With HSE06, we obtain for a (001)-oriented surface of monoclinic Y3Sc2 (C2/c, No. 15) (thickness t = 4.1 Å) (remark: doubtful: it includes the strain energy of another functional's geometry) a surface energy of 1.2 J/m².
Calculations on Ge substituting for Ga (Ge_Ga) in rhombohedral In3GaP2Sb2 (R3m, No. 160) (substitution level 1/4) with HSE06 yield a density of states within about 0.4 eV of the Fermi level of 0.109 states/eV per atom.
With MS-B86bl, we obtain for L1₁-ordered PtCu a density of states within about 0.4 eV of the Fermi level of 0.532 states/eV per atom.
With HSE06, we obtain for As substituting for Si (site 2 of 4) in SnSi2 (P2/m) (1 in 16) a computed gap between filled and empty levels of 0.000 eV.
Calculations on the (11-20) surface of SrIn2P2 (R-3m) (8.2 Å film) with HSE06 yield a computed band gap of 1.0 eV.
Measurements on Zn2SnO4 (spinel, Fd-3m) find a density of 6.393 g/cm³ (X-ray density). With HSE06, we obtain for orthorhombic Zn2SnO4 (Cmmm, No. 65) a lattice constant a of 5.726 Å, a lattice constant b of 8.942 Å, a lattice constant c of 3.226 Å, a density of 6.302 g/cm³, a mean distance to the nearest neighbour of 1.965 Å and a shortest distance between two atoms of 1.910 Å.
Calculations on P substituting for C (P_C) in rhombohedral MgTi2C (R3m, No. 160) (substitution level 1/7) with r²SCAN yield a substitution energy of 0.5 eV.
With HSE06, we obtain for a neutral Sn vacancy defect (v_Sn) in rhombohedral La2FeSnO6 (R-3, No. 148) (40 atoms per supercell, pure elements as reference) (remark: not the ground state) a formation energy of 1.0 eV.
With SCAN+rVV10, we obtain for tetragonal NaLiTi2Ir2Sn2 (P-4m2, No. 115) an onset of strong absorption (10 per μm) of 1.705 eV, a reflectance at 589 nm of 56.08 %, a refractive index at 589 nm of 6.000, an extinction coefficient at 589 nm of 2.377, a refractive index at 193 nm of 1.858 and an extinction coefficient at 193 nm of 2.196.
In experiments on GaCuO2 (R-3m), the density is 6.034 g/cm³ (X-ray). Calculations on GaCuO2 (Cmcm) with r²SCAN yield a density of 6.255 g/cm³, a mean distance to the nearest neighbour of 1.890 Å and a mean distance from Ga to its 6 nearest neighbours of 1.992 Å.
With PET-MAD-S 1.6 (machine-learned potential), we obtain for a neutral Cr vacancy (8-fold site) in Mo4Cr5 (I4/mmm) (27-atom cell, Mo-rich) a formation energy of 3.0 eV.
With PBEsol, we obtain for Pb substituting for Ga (site 2 of 3) in Ba2Pt3PdGa4 (C222) (1 in 12) a density of states within about 0.4 eV of the Fermi level of 0.517 states/eV per atom.
With PBEsol, we obtain for hexagonal LiBa2CuP2 (P-6m2, No. 187) a lowest optical phonon at the zone centre (negative if imaginary) of 67.63 cm⁻¹.
Experimentally, AgCNS (C2/c) has a band gap of 3.4 eV (powder, nanostructure, diffuse reflectance). With vdW-DF2, we obtain for orthorhombic AgCNS (Pnnm, No. 58) a computed band gap of 2.4 eV.
Calculations on Fe2Pt2PdMn2Ni (C2/m) with HSE06 yield a density of states within about 0.4 eV of the Fermi level of 0.291 states/eV per atom, a spin polarisation near the Fermi level of -29.33 % and a largest spin moment on one atom of 4.116 μB.
With r²SCAN, we obtain for Nb substituting for Ti (Nb_Ti) in tetragonal TiPd6In (P4/mmm, No. 123) (substitution level 1/4) a lattice constant a of 3.953 Å, a lattice constant c of 7.896 Å, a mean distance from the doped site to its 12 nearest neighbours of 2.757 Å and a change in volume per atom of 0.394 %.
Calculations on an atomically thin sheet of monoclinic Ti2Mo3S10 (Cm, No. 8) (1-layer slab) with rev-vdW-DF2 yield an electron affinity of 6.1 eV.
Calculations on Lu substituting for Y (Lu_Y) in zircon-type YVO4 (substitution level 1/6) with PBEsol yield a substitution energy of 0.4 eV.
With r2SCAN+rVV10, we obtain for a neutral Hg vacancy defect (v_Hg) in orthorhombic Ba2HgSb2 (Cmc21, No. 36) (30 atoms per supercell, pure elements as reference) (remark: doubtful: it includes the strain energy of another functional's geometry) a formation energy of 1.7 eV.
Calculations on a (010)-oriented surface of monoclinic InGaAl2N4 (C2/m, No. 12) (thickness t = 4.5 Å) with LDA yield a work function of 4.9 eV.
With BLYP+SOC, we obtain for Zn substituting for Al (Zn_Al) (site 1 of 4) in trigonal NiCu3Al2 (P3m1, No. 156) (x_Zn = 25%) (remark: doubtful: the cells may be in different spin or electronic states, so their differences needn't come from the stated change) a density of states within about 0.4 eV of the Fermi level of 0.488 states/eV per atom and a net spin moment of the cell of 0.076 μB.
Calculations on Y3As2Bi (P-3m1) with PBEsol yield an elastic constant C33 of 114.5 GPa, an elastic constant C44 of 62.12 GPa, a Poisson's ratio (Hill average) of 0.261, a longitudinal speed of sound in a polycrystal of 4.415 km/s, a transverse speed of sound in a polycrystal of 2.510 km/s and an elastic Debye temperature of 281.3 K.
Calculations on a (010)-oriented surface of orthorhombic Sc2Pt4AlSi (Amm2, No. 38) (thickness t = 8.8 Å) with mBEEF yield a work function of 4.3 eV.
Calculations on a (11-20)-oriented surface of trigonal GaSiO3 (P-31m, No. 162) (thickness t = 9.4 Å) with HSE06 yield a computed smallest direct gap of 4.758 eV.
With HISS, we obtain for a neutral Se vacancy in Pd2SeS3 (P21) (24-atom cell) a computed widest gap near the Fermi level of 1.132 eV and a computed gap between filled and empty levels of 1.132 eV.
Calculations on the (100) surface of Ta2Si (Pnma) (13.4 Å film) with HSE12s yield a work function of 3.7 eV.
With HISS, we obtain for the (110) surface of Ti2NiAu (P4mm) (8.9 Å film) a work function of 4.4 eV.
Calculations on a neutral Ca antisite on the Zr site (Ca_Zr) in tetragonal CaZrCu2 (P4/mmm, No. 123) (supercell size: 32 atoms) with vdW-DF2 yield a density of states within about 0.4 eV of the Fermi level of 0.766 states/eV per atom.
Calculations on a neutral Hf vacancy (site 2 of 2) in Hf3ZrCo4 (R-3m) (32-atom cell) with r2SCAN+rVV10 yield a density of states within about 0.4 eV of the Fermi level of 0.424 states/eV per atom, a spin polarisation near the Fermi level of 58.33 %, a net spin moment of the cell of 12.99 μB and a largest spin moment on one atom of 1.421 μB.
With PBEsol, we obtain for a (110)-oriented surface of tetragonal Ti4Nb3 (I4/mmm, No. 139) (thickness t = 6.9 Å) a surface energy of 2.1 J/m².
With HSE06, we obtain for Mo substituting for Cr (Mo_Cr) (12-fold site) in tetragonal Cr5P4 (I4/m, No. 87) (substitution level 1/15) a density of states within about 0.4 eV of the Fermi level of 0.341 states/eV per atom.
Calculations on tetragonal HfMnCu4Ga2 (P4/mmm, No. 123) with GAM yield a density of states within about 0.4 eV of the Fermi level of 0.300 states/eV per atom, a spin polarisation near the Fermi level of 5.49 % and a largest spin moment on one atom of 3.898 μB.